DFT results

[HSE06] B2 YAu (Pm-3m): lattice parameter a = 3.594 Å [expt.: a = 3.559 Å (diffraction)]
[rVV10] cerium tetraboride (P4/mbm): formation enthalpy = -0.59 eV/atom
[SCAN] wurtzite ZnO (P63mc): calculated smallest valence-to-conduction band separation at the same k-point = 1.16 eV [expt.: band gap = 3.2 eV (bulk)]
[HSE06] KZn₄(BO₃)₃ (P2/c): lattice parameter a = 6.970 Å, lattice constant c = 12.710 Å, angle β between lattice vectors a and c = 94.03 deg